First-principles data

| compound | symmetry | case | lab value | theory | remark | result |
|---|---|---|---|---|---|---|
| Bi₂O₂Se | I4/mmm | under biaxial strain of -1.6% in the (001) plane | - | HSE06@PBE | - | calculated band gap Eg 1.4 eV |
| BiSbSTe₂ | R3m | under biaxial strain of +2% in the (0001) plane | - | DFT (LDA) | - | average volume per atom 29 Å³ per atom |
| SnGeO₄ | Cmmm | +1.5% axial strain in the [001] direction | - | DFT (PBEsol) | - | average volume per atom 11 Å³ per atom |
| La₂O₃ | P6/mmm | initialized in the P6̄2m phase | La2O3 (Ia-3): volume = 18.62 Å³/atom (diffraction) | DFT (PBE) | - | average volume per atom 23 Å³ per atom |
| IrMoO₅ | Amm2 | under biaxial strain of -2.4% in the (001) plane | - | MACE-MPA-0 (machine-learned potential) | - | strain energy 21.24 meV/atom; mean in-plane stress (negative in compression) -10.86 GPa |
| CuPt-ordered GaAlAs₂ | - | - | - | PET-OMat-S+D3(BJ) (machine-learned potential) | - | lowest zone-center optical phonon frequency (negative if imaginary) 60.30 cm-1 |
| WMoS₄ | R3m | +2% axial strain in the [112̄0] direction | - | SevenNet-l3i5+D3(BJ) (machine-learned potential) | - | average volume per atom 17 Å³ per atom |
| HfTiZr₂O₈ | Immm | - | - | DFT (r2SCAN) | - | lowest zone-center optical phonon frequency (negative if imaginary) 61.06 cm-1 |
| Hf₃SnO₈ | P4/mmm | constrained to the Hf₃GeO₈ lattice | - | DFT (PBE) | - | calculated Eg (direct) 1.897 eV |
| ScSbSe₂Te | R3m | - | - | HSE03 | - | calculated band gap Eg 1.3 eV |
| NiSn | Pm3̄m | - | - | DFT (LDA) | - | calculated band gap Eg 0.0 eV |
| CoPtNi₂ | R3̄m | - | - | PET-OMat-S (machine-learned potential) | - | average volume per atom 12 Å³ per atom |
| CdZnO₂ | R3m | biaxially strained by +2% in the (0001) plane, cell otherwise fixed | - | r2SCAN+rVV10 | - | calculated band gap Eg 0.3 eV |
| GaAlP2 | P3m1 | -1.6% uniaxial strain along [0001] | - | GFN1-xTB (tight binding) | - | average volume per atom 22 Å³ per atom |
| GeTiO4 | Cmmm | - | - | MACE-MPA-0 (machine-learned potential) | - | average volume per atom 10 Å³ per atom |
| LaBiSe2Cl2 | P4mm | - | - | PBE+D3(BJ) | - | harmonic average of the effective mass of holes over crystal directions 1.142 m_e |
| TaNbC₂ | R3̄m | under biaxial strain of +1.5% in the (0001) plane | - | DFT (PBE) | - | average volume per atom 11 Å³ per atom |
| PbBr2 | P63mc | - | PbBr2 (Pnma): band gap = 4.1 eV (8 K, two-photon excitation spectroscopy) | hybrid DFT (HSE06) | - | calculated Eg (direct) 3.405 eV |
| Lu₂CdS₄ thiospinel | - | - | - | PET-OMat-S+D3(BJ) (machine-learned potential) | - | E_f -1.8 eV/atom |
| ZnSnO₃ | C2/m | under 3 GPa pressure | ZnSnO3 (phase not stated): band gap = 3.5 eV (1e+20 carriers per cm³) | PBE0@PBE | - | calculated band gap Eg 3.2 eV |
| MoP | P-6m2 | - | volume = 14.35 Å³/atom (diffraction) | DFT (PBE) | - | average volume per atom 15 Å³ per atom |
| Sc₄InN₅ | R3̄m | - | - | DFT (LDA) | - | a 3.173 Å; unit cell dimension c 38.51 Å; density 5.411 g cm⁻³; mean nearest-neighbor separation 2.226 Å; minimum first-shell distance around N 2.205 Å; maximum distance from N to its first-shell neighbors 2.283 Å |
| TaMoS₄ | - | two-dimensional structure | - | DFT (PBE) | - | E_vac − EF 5.9 eV |
| KNbO3 | Pm-3m | on the lattice of AgNbO3 | unstrained KNbO3 (cubic, Pm-3m): highest zone-centre phonon = 826 cm⁻¹ (710 K, LO3 mode, IR reflectance) | DFT (PBEsol) | without LO-TO splitting | top zone-centre optical mode 519 cm-1 |